MACE-MPA-0 (machine-learned potential) predicts that VGa2F4 (space group I4/mmm, No. 139) has a volume of 18 Å³ per atom.

DFT-HSE06 predicts that Nb3Mn (space group Cmmm, No. 65) has a volume of 16 Å³ per atom.

DFT-r2SCAN predicts that Al3NAs2 (space group P3m1, No. 156) has a volume of 18 Å³ per atom.

PET-OMAD-S (machine-learned potential) gives wurtzite-stannite Cu2HgGeS4 (space group Pmn21) a volume of 19 Å³ per atom. In the lab, Cu2HgGeS4 (I-42m) shows a volume of 19.84 Å³/atom (diffraction).

BEEF-vdW gives TiPdGe (space group F-43m, No. 216) a volume of 18 Å³ per atom. In the lab, TiPdGe (P-62m) shows a volume of 15.52 Å³/atom (293 K, diffraction).

PBEsol+D3(BJ) predicts that Li2TlGaTe4 (space group I-4, No. 82) (-2% uniaxial strain along [001]) has a volume of 30 Å³ per atom.

DFT-PBEsol gives Bi2O2Se (space group I4/mmm) a volume of 18 Å³ per atom. Measurements on it find a volume of 18.49 Å³/atom (diffraction).

PET-MAD-S 1.6 (machine-learned potential) gives MgCuTe2 (space group Amm2) a volume of 25 Å³ per atom.

DFT-PBEsol predicts that InB4P3As2 (space group Imm2) has a volume of 15 Å³ per atom.

DFT (LDA) gives AlGaCO (space group Pmm2) a volume of 11 Å³ per atom.

OFR2 gives Ga3BN2As2 (space group Cm, No. 8) a volume of 15 Å³ per atom.

MACE-MPA-0+D3(BJ) (machine-learned potential) gives BaPbZr2O6 (space group Imm2) a volume of 15 Å³ per atom.

r2SCAN+SOC predicts that Ag2ZnSnS4 (space group I-4) has a volume of 23 Å³ per atom.

r2SCAN+D3(BJ)-ATM gives Sr2ZrTiO6 (space group C2/m, No. 12) (+1.6% biaxial strain in the (001) plane) a volume of 13 Å³ per atom.

DFT-r2SCAN predicts that Zr2CAs (space group R3m, No. 160) has a volume of 17 Å³ per atom.

WC predicts that Fe3Al2Si (space group P-3m1) has a volume of 11 Å³ per atom.